Simulation summary

According to DFT-LDA, a sheet of BiSbTe3 has an electron affinity of 4.5 eV.
According to r2SCAN meta-GGA, Sr2MgOsO6 (Fm-3m) has a magnetic moment of 0.2 μB/atom.
According to r2SCAN meta-GGA, PtVSi (F4̄3m) has a density of states within about 0.2 eV of the Fermi level of 0.647 states/eV per atom, a mean Fermi velocity of 1.889 10⁵ m/s, a spin polarisation near the Fermi level of 100 % and a largest spin moment on one atom of 1.084 μB.
According to GFN1-xTB (tight binding), ordered Sn₀.₂₅Si₀.₇₅C (Amm2) (+0.8% strain applied along the [100] axis) has a computed smallest direct gap of 1.847 eV.
At the MACE-MPA-0 (machine-learned potential) level, a sheet of boron nitride shows a mean in-plane Young's modulus of the sheet of 173.9 N/m.
According to r2SCAN meta-GGA, antimony tetroxide (I4₁/amd) has a volume of 15 Å³/atom. Measurements on SbO2 (Pna21) find a volume of 12.81 Å³/atom (diffraction).
At the EAM (force field) level, Fe7Ni (Cmmm) shows a lowest optical phonon at the zone centre (negative if imaginary) of 112.7 cm⁻¹.
According to PBEsol+D3(BJ), Ca₃SeTe₂ (P6̄m2) has a volume of 28 Å³/atom.
According to DFT-LDA, ZnMgSSe (P3m1) (remark: without LO-TO splitting) has a highest zone-center phonon of 360 cm-1.
According to GGA-PBE, β-Zr₂N₂S (+3% strain applied along the [11̄00] axis) has a computed smallest direct gap of 1.634 eV.
At the AM05 level, NiPd (P6̄m2) (biaxially strained by +2.25% in the (101̄0) plane) shows a density of states within about 0.2 eV of the Fermi level of 1.965 states/eV per atom, a mean Fermi velocity of 2.197 10⁵ m/s, a spin polarisation near the Fermi level of -80.85 %, a largest spin moment on one atom of 0.871 μB, an energy relative to the unstrained cell of 11.97 meV/atom and a mean in-plane stress, positive in tension of 6.478 GPa.
At the MACE-MPA-0 (machine-learned potential) level, BaSrSn2S6 (P-6m2) shows a lowest optical phonon at the zone centre (negative if imaginary) of -94.42 cm⁻¹.
According to PBE+D3(BJ), VHfS₄ (P6̄m2) (ferromagnetic) has a formation energy of -1.2 eV/atom.
According to PBE0@PBE, cotunnite-type calcium hydride has a computed band gap of 4.8 eV.
According to GGA-PBEsol, NiLu₂SiS₆ (P4/mmm) has a volume of 18 Å³/atom.
At the GGA-PBE level, Al₂₄CuCr (C2/m) shows a largest spin moment on one atom of 0.000 μB.